Computed values

PBE predicts that NbTa2C3(10-10) [P-3m1, No. 164] (5.5 Å thick film) has a work function Φ of 4.3 eV.
SevenNet-0 (machine-learned potential) predicts that Sn4MnMg3Ni8 [Pm-3m, No. 221] has a K_0 of 129 GPa.
PBEsol gives As substituting for Sb in half-Heusler NbCoSb [F-43m] (1 in 8) a substitution energy E_sub of -0.5 eV.
PW91 predicts that BiSc3O6 [R3, No. 146] has a theoretical largest spacing between adjacent energy levels near the Fermi level of 3.059 eV and a theoretical energy separation between the highest filled and lowest empty states of 3.059 eV.
PET-OMat-S (machine-learned potential) gives GaAlNP [P3m1] a G_VRH of 55.07 GPa, a Hill-averaged Young's modulus of 140.5 GPa, an elastic constant C11 of 169.1 GPa, an elastic constant C12 of 57.44 GPa, an elastic constant C13 of 69.85 GPa and an elastic constant C33 of 218.4 GPa.
PBEsol predicts that a neutral iron-site vacancy (VFe) in full-Heusler AlFeCo2 (32 atoms/cell) has a net spin magnetization integrated over the cell of 32.63 μ_B and a highest spin magnetic moment among all atomic sites of 2.729 μ_B.
PBE0 predicts that Zn5S2Te3 [R3m, No. 160] has a theoretical band gap of 2.0 eV.
EAM (force field) predicts that the (111) surface of Ni [Fm-3m] (13.8 Å film) has a specific surface energy of 1.4 J/m². When Ni (Fm-3m) is measured, the mean surface energy is 1.82 J/m².
HSE06 predicts that the (11-20) surface of CuCrS2 [R3m] (7.0 Å film) has a theoretical band gap of 0.9 eV. Measurements on CuCrS2 (R3m) find a band gap of 0.83 eV (nanostructure, UV-vis-NIR absorption).
PBEsol predicts that oxygen at the nitrogen position (ON) (site 2 of 2) in Zr4CN3 [R-3m, No. 166] (doped with 8.33% oxygen) (remark: doubtful: the k-mesh, or the interpolation on it, may be too coarse) has a density of states within about 0.4 eV of the Fermi energy of 0.289 states/eV per atom.
PBEsol gives I substituting for Te in SnPbTe2 [R-3m] (1 in 14) a cell parameter a of 4.559 Å, a unit cell dimension c of 21.71 Å, a doped-site bond distance d_avg, averaged over the 6 nearest neighbours of 3.352 Å and a per-atom volume change ΔV/V_0 of 0.917 %.
LDA gives MoNb2N3(100) [Cmcm, No. 63] (8.8 Å thick film) a density of states within about 0.2 eV of the Fermi energy of 0.617 states/eV per atom.
r2SCAN gives Zn3MgO4 [Pm, No. 6] a cell volume per atom of 12 Å3/atom.
PBE gives InGaAl2Sb4 [Cm] a cell parameter a of 16.60 Å, a lattice constant b of 4.455 Å, a unit cell dimension c of 7.720 Å, a calculated density of 4.767 g/cm3, a nearest-neighbor distance averaged over all atoms of 2.712 Å and a cell angle beta (conventional cell) of 117.7 degrees.
PBE+D3(BJ) gives HfS3 [P21/m, No. 11] a hole effective mass (harmonic mean over directions) of 0.699 m0.
PBEsol gives AlB2-type ScB2 [P6/mmm, No. 191] a heat of formation of -0.9 eV per atom. In experiments on it, the formation enthalpy is -63.3 kcal/mol (298 K).
WC predicts that a neutral nitrogen-site vacancy (VN) (site 1 of 3) in Ti2Zr3N5 [R-3m, No. 166] (40-atom host supercell, chemical potentials taken from the elemental phases) (remark: doubtful: it includes the strain energy of another functional's geometry) has a formation enthalpy of 3.6 eV.
LDA predicts that a two-dimensional crystal of Mo2W2S5Se3 [Cm, No. 8] (1L) (remark: doubtful: it includes the strain energy of another functional's geometry) has a heat of formation of -0.9 eV per atom.
PBEsol gives TiGe2O6 [C2, No. 5] an energy relative to the composition-weighted average of GeO2 and TiO2 in their P3221 forms of -1.682 meV per atom.
PBE predicts that the (11-20) surface of TaNbC [P3m1] (4.7 Å film) has a specific surface energy of 3.2 J/m².
r2SCAN gives a neutral nickel-site vacancy (VNi) in NiPd2RuGe2 [P-4m2, No. 115] (24-atom host supercell, chemical potentials taken from the elemental phases) a formation enthalpy of 0.2 eV.
PBEsol predicts that lead at the tin position (PbSn) in SnFe3 [Fm-3m, No. 225] (substitution level 1/8) has a substitution energy E_sub of 1.5 eV.
PBE gives CuAgBaO2 [C2/c, No. 15] a cell volume per atom of 18 Å3/atom.
SevenNet-l3i5 (machine-learned potential) gives Ba2CaHf3O9 [Amm2] a cell volume per atom of 15 Å3/atom.
PBE+D3 gives antimony at the selenium position (SbSe) in Sn2S3Se [Ima2, No. 46] (substitution level 1/4) a theoretical energy separation between the highest filled and lowest empty states of 0.000 eV.
AM05 gives Mo2Ta(110) [Fmmm, No. 69] (5.3 Å thick film) a density of states within about 0.2 eV of the Fermi energy of 1.099 states/eV per atom.
SevenNet-0 (machine-learned potential) predicts that V2MgO6(010) [C2/m, No. 12] (3.5 Å thick film) has a specific surface energy of 0.3 J/m².
PBE predicts that Cd2Ba3Sb4 [C2/m, No. 12] has a minimum nearest-neighbour distance of 2.869 Å.
AM05 gives a neutral gold interstitial (Au_i) in Au (27-atom host supercell, chemical potentials taken from the elemental phases) (remark: doubtful: it includes the strain energy of another functional's geometry) a formation enthalpy of 4.7 eV.
HSE06@PBE predicts that a neutral oxygen-site vacancy (VO) (3-fold site) in monoclinic Ag2CO3 (36 atoms/cell) has a theoretical largest spacing between adjacent energy levels near the Fermi level of 2.276 eV and a theoretical energy separation between the highest filled and lowest empty states of 2.276 eV. In the lab, undoped Ag2CO3 (monoclinic, P21/m) shows a band gap of 2.5 eV.
PBEsol predicts that α-cristobalite GeO2(001) (5.5 Å thick film) (remark: doubtful: it includes the strain energy of another functional's geometry) has a specific surface energy of 1.6 J/m².
LDA gives the (010) surface of MgZnO2 [Pmc21] (11.2 Å film) an electron affinity (EA) of 3.6 eV.